In2Ga4NP4As [No. 1] was studied in WC, where its calculated band gap equals 0.22 eV.

Pb2Cd2S3Te [No. 6] was studied in HISS, where its calculated band gap equals 1.94 eV.

Fr2Li3IBr4 [No. 8] was studied in DD-RSH-CAM, where its calculated band gap equals 6.40 eV.

Within DD-RSH-CAM, Mg3HgTe4 [P-43m] (+3% uniaxial strain along [001]) is found to have a calculated band gap of 2.25 eV.

Within r²SCAN+rVV10, HfZr4Se10 [No. 164] is found to have a calculated band gap of 0.61 eV.

CdZn3Te4 [P-4m2] (-1.6% biaxial strain in the (001) plane) was studied in DFT (LDA), where its calculated band gap equals 1.08 eV.

Within DFT-HSE06, NaSrAs [No. 216] is found to have a calculated band gap of 1.99 eV.

Within DFT-HSE06, Y6Cr2InN3 [No. 12] (remark: not the ground state) is found to have a calculated band gap of 0.00 eV.

Zr2N2O [No. 139] ((001) biaxial strain, ε = -0.8%) was studied in DFT-r2SCAN, where its calculated band gap equals 2.11 eV.

Within evGW0@r²SCAN, RbLiBr2 [No. 166] is found to have a calculated band gap of 7.05 eV.

Within DFT (LDA), Zr2Ge [No. 129] is found to have a calculated band gap of 0.00 eV.

vacancy-ordered double perovskite Rb2TeBr6 was studied in DFT-PBEsol, where its calculated band gap equals 1.81 eV. Measurements on it find an optical gap of 2.19 eV (optical).

Within WC, BaIn2Te4 [No. 66] is found to have a calculated band gap of 1.11 eV.

AgPd [No. 129] (superlattice period 2 + 2) was studied in DFT (LDA), where its calculated band gap equals 0.00 eV.

Sn2S3Se [No. 46] ((001) biaxial strain, ε = -3%) was studied in HISS, where its calculated band gap equals 1.54 eV.

Within DFT-HSE06, Rb2NaInF6 [Fm-3m] is found to have a calculated band gap of 7.69 eV.

stannite Cu2HgGeS4 [I-42m] (+1% biaxial strain in the (110) plane) was studied in DFT-r2SCAN, where its calculated band gap equals 0.28 eV. In the lab, unstrained Cu2HgGeS4 (high-temperature orthorhombic, Pmn21) shows a band gap of 1.6 eV.

MoCo5 [No. 65] (at the lattice parameters of MoPd5) was studied in DFT-HSE06 (remark: doubtful: the cell isn't fully relaxed), where its calculated band gap equals 0.00 eV.

IrNi2GaB [No. 123] was studied in LDA (VWN), where its calculated band gap equals 0.00 eV.

Within DFT-PBEsol, Cu2Sb-type MnAlGe ((110) biaxial strain, ε = -2%) is found to have a calculated band gap of 0.00 eV. In the lab, unstrained MnAlGe (P4/nmm) shows a band gap of 0 eV (metallic, no gap).

Within HSE12s, ZrTa2C [No. 12] is found to have a calculated band gap of 0.00 eV.

Within GW (G0W0@r²SCAN), BaGeAs2O8 [No. 12] (-3% biaxial strain in (001), no Poisson relaxation) is found to have a calculated band gap of 6.19 eV.

Within DFT-PBEsol, Hf3Si2 [No. 127] ((110) biaxial strain, ε = -3%) is found to have a calculated band gap of 0.00 eV.

Cd3HgZn2Se6 [No. 8] was studied in HSEsol, where its calculated band gap equals 1.25 eV.